DFT results

With DFT (PBEsol), we obtain for SrMnO3 (C2221) (remark: not the ground state) a largest local magnetic moment (spin contribution) of 2.652 μ_B and a total energy with respect to the P63/mmc structure of -5.29 meV atom⁻¹. Experimentally, it has an ordered moment of 2.27 μB (for Mn, at a low temperature, by neutron diffraction, on a powder).